Within DFT (r2SCAN), the Ti6Ru2C5(0001) surface in R-3m, no. 166 (slab: large) is found to have an adsorption energy E_ads of F at the r2SCAN level of -1.41 eV.
Within DFT (r2SCAN), Hf in P4132, no. 213 is found to have a net spin moment of 0.0 μB per atom.
SrSnO3 in I4/mmm was studied in r²SCANh, where its mean atomic volume equals 13 Å³/atom. Experimentally, SrSnO3 (Pnma) has a volume of 13.07 Å³/atom (diffraction).
Sr3GeTe in Pnma, no. 62 was studied in r²SCAN+rVV10, where its compression modulus equals 27 GPa.
Within r²SCAN+rVV10, the CuNi3Te4(11-2) surface in C2/m, no. 12 (spin-unpolarized) is found to have an electron work function of 4.7 eV.
Within DFT (r2SCAN), KSi2P3 in C2/c, no. 15 is found to have a net spin moment of 0.0 μB per atom.
Nb2PSe2 in R-3m, no. 166 was studied in DFT (r2SCAN), where its heat of formation equals -0.9 eV/atom.
Within DFT (r2SCAN), Tl2PdSnSe4 in I4/mcm, no. 140 is found to have a mean atomic volume of 28 Å³/atom.
Within r²SCANh, Hg3Te2Se in C2 is found to have a net spin moment of 0.0 μB per atom.
Within r²SCAN+rVV10, In2GaAlTe4 in I-42m, no. 121 is found to have a mass density of 5.75 g/cc, a formation energy ΔE_cp relative to the most competing phases of 41 meV/atom and an E_coh of 3.14 eV/atom.
Ca2AlNbO6 in R3, no. 146 was studied in DFT (r2SCAN), where its rigidity modulus equals 67 GPa and its Young's modulus (Y) equals 174 GPa.
the HgCd(OH)2F2(100) surface in P21, no. 4 was studied in HSE06, as a correction to r²SCAN+rVV10 (remark: about 1.2 eV less on a face of like energy), where its ionisation energy calculated with HSE06 equals 7.72 eV and its HSE06 electron affinity of the most stable surface equals 5.03 eV.
Within the study of adsorption in HSE06+D4 (starting from r²SCAN's structures), the Pb5Ta4O15(0001) surface in P-3m1, no. 164 (slab: large) is found to have a ΔE_ads(OH) at the HSE06-D4 level of 2.38 eV.
C14 ZrAl2 in P63/mmc, no. 194 was studied in OFR2, where its heat of formation equals -0.6 eV/atom. In experiments on it, the formation enthalpy is -147 kJ/mol (298.15 K, value recommended from a review of earlier thermodynamic measurements).
Y4O5Te in P-3m1, no. 164 was studied in DFT (r2SCAN), where its heat of formation equals -3.5 eV/atom.
Ba8Ga4HfTiTe2O24 in R-3m, no. 166 was studied in DD-r²SCANH with spin-orbit coupling, where its difference between the lowest direct and fundamental band gaps (E_dir − E_g) in DD-r2SCANH equals 0.00 eV.
ZnSnSiO5 in Pnnm, no. 58 was studied in DFT (r2SCAN), where its calculated E_g^dir equals 2.09 eV.
Within DFT (r2SCAN), the RuPt(0001) surface in R-3m, no. 166 is found to have a specific surface energy of 1.2 J/m2.
Cu4Zr3S8 in P4332, no. 212 (spin-unpolarized) was studied in r²SCAN+rVV10, where its mean atomic volume equals 20 Å³/atom.
Within DFT (r2SCAN), BaSmPt4 in F-43m, no. 216 (face: (1 0 0)) is found to have an average surface energy of the equilibrium crystal shape of 0.99 J/m2, a Wulff area fraction of the main facet family of 51 %, an ECS flatness of 1, an elongation of the Wulff polyhedron of 1, an equilibrium crystal shape (ECS) sphericity Ψ of 0.95 and a formation energy of a 5-nanometer particle of -0.782 eV/atom.
Within the study of doping limits (r²SCAN, against HSE06's band edges), CaGeO3 in I41/a, no. 88 is found to have an n-type doping limit below the conduction band minimum of 0.24 eV and a p-type pinning level E_pin − E_VBM of 1.91 eV.
Within HSEsol, α-quartz GeO2 in P3121, no. 152 is found to have a calculated E_g^dir of 5.64 eV, a calculated band gap including spin-orbit coupling of 5.56 eV, a mass density of 4.27 g/cc and a formation energy ΔE_cp relative to the most competing phases of 78 meV/atom. As measured, GeO2 (P3121) has a band gap of 6.6 eV (hexagonal, quartz type) and a density of 4.28 g/cm³ (hexagonal quartz-like).
Within r²SCAN+rVV10, Mg5Zn2As2Te4 in P-3m1, no. 164 is found to have a mean atomic volume of 23 Å³/atom.
Pb3Mg2Se5 in R-3m, no. 166 was studied in r²SCAN+rVV10, where its heat of formation equals -0.9 eV/atom.
rutile SnO2 in P42/mnm was studied in a fit to the RPA's screening (on r²SCAN's bands), where its screening wavenumber equals 1.44 Å⁻¹.
Within r²SCANh, BaCa7W8O32 in P-4, no. 81 is found to have a net spin moment of 0.0 μB per atom.
Within DFT (r2SCAN), SrTiN2 in P4/nmm, no. 129 is found to have an average surface energy of the equilibrium crystal shape of 1.14 J/m2, a Wulff area fraction of the main facet family of 42 %, an ECS flatness of 1.68, an elongation of the Wulff polyhedron of 1, an equilibrium crystal shape (ECS) sphericity Ψ of 0.88 and a formation energy of a 5-nanometer particle of -1.469 eV/atom.
Within DFT (r2SCAN), NiHf31O64 in Cm, no. 8 is found to have a mass density of 10.30 g/cc, a formation energy ΔE_cp relative to the most competing phases of 59 meV/atom and an E_coh of 7.65 eV/atom.
Sr23CePoTe7O48 in P-1 was studied in DFT (r2SCAN), where its Debye velocity v_D equals 3.43 km/s, its longitudinal sound velocity along the fastest direction equals 6.13 km/s, its minimum sound velocity over all directions equals 2.59 km/s, its polycrystalline specific acoustic impedance ρv_L equals 31.8 MRayl and its Cahill minimum thermal conductivity κ_min at 300 K equals 0.95 W m-1 K-1.
Within hybrid DFT (HSE06), ThTiO4 in I41/amd, no. 141 is found to have a calculated E_g^dir of 5.73 eV and a calculated band gap including spin-orbit coupling of 5.41 eV.
the TiTaAl2(101) surface in I4/mmm, no. 139 was studied in DFT (r2SCAN), where its specific surface energy equals 2.3 J/m2.
Within r²SCAN+rVV10, CsLaTe2 in C2/m, no. 12 is found to have a heat of formation of -1.7 eV/atom.